DFT (PBEsol) run on tetragonal ordered Ga0.5Al0.5P [P-4m2] (remark: without LO-TO splitting) finished: highest-frequency Γ mode without LO–TO splitting = 434 1/cm
DFT-LDA run on monoclinic Li3 Nb2 O9 Ta1 [Cm] finished: electron effective mass m* = 0.96 m_e
DFT (PBE) run on rhombohedral C1 Hf1 Mo1 N1 [R3m], using the TiMoCN cell parameters finished: computed E_g = 0.0 eV
PET-OMAD-S (machine-learned potential) run on tetragonal ordered Sn0.75Si0.25 [P-4m2], +1.6% uniaxial deformation along [110], cell otherwise fixed finished: elastic strain energy = 1.605 meV per atom, stress along the uniaxial loading direction (positive for tension) = 1.040 GPa
rVV10 run on hexagonal Al1 N1 [P-6m2] finished: elastic modulus C33 = 29.27 GPa, elastic modulus C44 = 24.41 GPa, Poisson's ratio (Voigt–Reuss–Hill average) = 0.278 [measured: Al1 N1 (P63mc): Poisson's ratio 0.25 (ceramic, hot-pressed)]
DFT (PBE) run on PdSi [Pmmn], on the lattice of NiSi finished: lowest optical phonon frequency at Γ (imaginary shown as negative) = 186.3 1/cm
DFT (PBEsol) run on monoclinic Al3 Cu1 Ni2 [Pm], under biaxial strain of -0.75% in the (100) plane finished: atomic volume = 13 Å^3/atom
SevenNet-l3i5 (machine-learned potential) run on tetragonal Ag1 Na3 O3 [P42/mnm] finished: atomic volume = 15 Å^3/atom
DFT (PBE) run on tetragonal Br6 Cs2 Hg1 Pb1 [P4/mmm], pressurized to 6 GPa finished: atomic volume = 33 Å^3/atom
CHGNet 0.3.0 (machine-learned potential) run on anti-Ruddlesden-Popper Ca4Sb2O, under biaxial strain of -0.8% in the (001) plane finished: atomic volume = 25 Å^3/atom [measured: unstrained Ca4Sb2O (I4/mmm): volume 25.53 Å³/atom (diffraction)]
optB88-vdW run on 2H-WSSe [P63mc] finished: computed E_g^dir = 1.601 eV [measured: WSSe (alloy, P63/mmc): optical gap 1.77 eV (1 layer, micro-photoluminescence peak)]
PET-OMat-S (machine-learned potential) run on orthorhombic Co1 Fe1 Ni1 Pt1 [Pmmm], under biaxial strain of +1% in the (001) plane finished: atomic volume = 13 Å^3/atom
r2SCAN meta-GGA run on rhombohedral ordered Cd0.5Zn0.5SnO3 [R3], uniaxial strain ε = -1.5% along [11-20] finished: elastic strain energy = 1.651 meV per atom, stress along the uniaxial loading direction (positive for tension) = -2.781 GPa
PET-MAD-S 1.6+D3(BJ) (machine-learned potential) run on MgZn3O4 [P-43m], +3% uniaxial strain along [001], other dimensions held finished: elastic strain energy = 5.446 meV per atom, stress along the uniaxial loading direction (positive for tension) = 4.936 GPa
DFT-LDA run on BeCd4Zn3Te8 [Pm], -2% biaxial strain in the (100) plane finished: longest Zn–X distance (X = first-shell neighbor) = 2.652 Å, (100) out-of-plane strain = 1.840 %
DFT (PBEsol) run on hexagonal ordered W0.5Mo0.5N [P-6m2], under biaxial strain of +2.4% in the (0001) plane finished: N(E) within ~0.4 eV of E_F = 0.456 states/eV per atom, elastic strain energy = 24.34 meV per atom, average in-plane stress (σ_xx + σ_yy)/2 (tensile > 0) = 16.59 GPa